Simulation summary

tetragonal Sc$_2$AlN$_3$ (I4/mmm); GAM; volume 11 Å³ per atom
monoclinic Ca$_3$Ag$_2$Zn (P2/m); GGA-PBEsol; volume 24 Å³ per atom
defect chalcopyrite MnGa$_2$S$_4$, +1.5% equibiaxial strain in (001); HSE; volume 23 Å³ per atom [experiment: unstrained MnGa2S4 (C2/c): volume 20.77 Å³/atom (diffraction)]
rhombohedral InAl$_4$N$_2$Sb$_3$ (R3m); HSEsol; volume 21 Å³ per atom
orthorhombic LaAu$_2$Cd$_2$ (Fmmm); MACE-MPA-0 (machine-learned potential); volume 24 Å³ per atom
cubic ordered Cd$_{0.75}$Zn$_{0.25}$O (P$\bar{4}$3m), +1% equibiaxial strain in (110); HSE; volume 15 Å³ per atom
trigonal Ta$_5$VC$_6$ (P$\bar{3}$m1); r2SCAN+rVV10; volume 11 Å³ per atom
monoclinic NiPd$_4$Bi (C2/m); BEEF-vdW; volume 17 Å³ per atom
orthorhombic SnO$_2$ (Ima2); N12; volume 28 Å³ per atom [experiment: SnO2 (P42/mnm): volume 11.92 Å³/atom (diffraction)]
monoclinic SrAg$_2$SiSTe$_3$ (Cm); BEEF-vdW; volume 31 Å³ per atom
ZnTlAsSe (R3m); optB88-vdW; volume 28 Å³ per atom
tetragonal Hf$_3$FeRh$_2$ (P4/mmm); r²SCAN; volume 17 Å³ per atom
monoclinic WSeTe (C2/m), -3% equibiaxial strain in (100); HSE06+D3(BJ); volume 21 Å³ per atom
CaAgZnSi2 (I-4m2), +3% biaxial strain in the (001) plane; HSEsol; volume 19 Å³ per atom
tetragonal Cs$_2$SrMnI$_2$Br$_4$ (I4/mmm); MACE-MPA-0 (machine-learned potential); volume 41 Å³ per atom
tetragonal VTiSi (I4/mmm); r2SCAN+SOC; volume 14 Å³ per atom
Ba2Rh2Si3Ge3 (C2); BEEF-vdW; volume 21 Å³ per atom
MgNi2Sb (Fm-3m); optB88-vdW; volume 15 Å³ per atom [experiment: volume 13.84 Å³/atom (diffraction)]
tetragonal ordered Mg$_{0.25}$Hg$_{0.5}$Zn$_{0.25}$Te (P$\bar{4}$m2); LDA; volume 31 Å³ per atom
monoclinic Rb$_2$Cd$_2$SSe$_2$ (C2/m); r²SCAN; volume 32 Å³ per atom
Mg2Cd2Se2TeS (P1); SevenNet-0+D3(BJ) (machine-learned potential); volume 28 Å³ per atom
monoclinic Zr$_6$InGa$_2$N$_3$ (C2/m); GGA-PBEsol; volume 16 Å³ per atom
monoclinic Mg$_2$LaYNi$_4$Ga$_4$ (C2/m); GGA-PBEsol; volume 17 Å³ per atom
zinc-blende SnC (F-43m); r²SCAN; volume 16 Å³ per atom
rhombohedral Pb$_2$ZnSnTe$_4$ (R3m); GGA-PBEsol; volume 30 Å³ per atom
trigonal MgMn$_2$O$_8$ (P$\bar{3}$m1); optB88-vdW; volume 13 Å³ per atom
In4Sb3Bi (P-43m); LDA+SOC; volume 34 Å³ per atom
2H delafossite CuAlO$_2$, 4 GPa; rigid-ion Morse (force field); volume 10 Å³ per atom [experiment: CuAlO2 (P63/mmc) at ambient pressure: volume 9.99 Å³/atom (diffraction)]
orthorhombic NbVPd$_8$ (Cmmm); GGA-PBEsol; volume 15 Å³ per atom
GaAlN2 (P3m1), -2.4% biaxial strain in the (10-10) plane; r²SCAN; volume 11 Å³ per atom
rhombohedral AlB$_4$N$_5$ (R3m), 15 GPa; PET-OMAD-S (machine-learned potential); volume 6 Å³ per atom
ZrWGeSi3 (P4mm); r2SCAN+SOC; volume 15 Å³ per atom